Crystal & Symmetry & Method & Result & measured \\
\hline
Ba2YCu4O8 & Cmmm & r2SCAN & isotropic Poisson's ratio 0.312; elastic constant C11 277 GPa; elastic constant C12 77.0 GPa; elastic constant C13 108 GPa; elastic constant C33 193 GPa; elastic constant C66 59.1 GPa & - \\
Ti2CS MAX phase & - & r2SCAN & isotropic Poisson's ratio 0.203; elastic constant C13 105 GPa; elastic constant C33 381 GPa; elastic constant C44 163 GPa & Poisson's ratio 0.16 (ultrasonic pulse-echo sound velocities) \\